Simulation summary

Task: estimate the LAK result for In3PAs2 in P3m1.
Answer: volume 28.9 Å³ per atom

In experiments on unstrained CrTe (P63/mmc), the volume is 21.31 Å³/atom (diffraction).
Q: What does PET-OMat-S (machine-learned potential) give for NiAs-type chromium monotelluride ((0001) biaxial strain, ε = +2%) (remark: not the ground state)?
A: The volume is 23.8 Å³ per atom.

Task: estimate the DFT-PBEsol result for Ba2TiVS6 in P-3m1.
Answer: volume 21.3 Å³ per atom

Task: estimate the LAK result for Pb3S2Se in I4/mmm.
Answer: volume 29.5 Å³ per atom